Calculated properties

crystal & symmetry & case & functional & remark & result & measured \\
\hline
8H-ZnS & P6$_3$mc & (10-10) in-plane biaxial strain of -1.2% & MACE-MPA-0 (machine-learned potential) & without LO-TO splitting & top optical phonon 324 cm⁻¹ & unstrained ZnS (F-43m): highest zone-centre phonon 277 cm⁻¹ (Raman scattering at room temperature) \\
Sb$_2$O$_2$Te & I4/mmm & - & DFT-HSE06 & - & calculated band gap 0.00 eV & - \\
CsLiMnTe$_2$ & I-4m2 & (001) in-plane biaxial strain of -0.8% & DFT-HSE06 & not the ground state & strain normal to the (001) plane 0.625 % & - \\
RuZn$_2$Al$_6$ & P-62m & - & HSEsol & - & calculated band gap 0.00 eV & - \\
AuCu$_2$SiS$_4$ & I-42m & - & PET-MAD-S 1.6 (machine-learned potential) & - & bulk modulus 82 GPa & - \\
Ta$_2$W$_2$Nb & I4mm & - & DFT-PBEsol & - & bulk modulus 242 GPa & - \\
SiCl$_4$ & C2/c & under 3 GPa & HSE06+D3(BJ) & - & calculated smallest direct gap 7.309 eV & - \\
LiLa$_2$CuO$_2$S$_2$ & P-4m2 & - & AM05 & doubtful & mean electron mass 0.59 electron masses & - \\
BaCuSnGe$_2$ & I4mm & - & DFT-r2SCAN & - & density of states within about 0.4 eV of the Fermi level 0.277 states/eV per atom; highest zone-centre vibration of the computed cell 179.7 cm⁻¹; energy of mixing from BaCuSn3 and BaCuGe3 in the I4mm structure 19.36 meV/atom & - \\
LiHfPtIn & F-43m & - & DFT-PBEsol & - & volume 16.7 Å³ per atom & - \\
NbWV2Ge2 & P4mm & - & DFT (LDA) & - & volume 14.3 Å³ per atom & - \\
NbTaMo4 & Cmmm & +3% shear strain between [100] and [001] & DFT-PBEsol & - & lowest optical phonon at the zone centre (negative if imaginary) 160.8 cm⁻¹ & - \\
BaPt$_2$Zn$_2$ & I4/mmm & - & CHGNet 0.3.0 (machine-learned potential) & without LO-TO splitting & top optical phonon 130 cm⁻¹ & - \\
AgHg$_2$AlSe$_4$ & I-42m & - & DFT-PBEsol & - & lowest optical phonon at the zone centre (negative if imaginary) 22.13 cm⁻¹ & - \\
4H-SiC & P63mc & +1% biaxial strain in the (10-10) plane & DFT-r2SCAN & - & energy relative to the unstrained cell 3.621 meV/atom; mean in-plane stress, positive in tension 5.587 GPa & - \\
Y$_3$B$_2$ & R-3m & in the unit cell of Y$_3$C$_2$ & HSEsol & - & calculated band gap 0.00 eV & - \\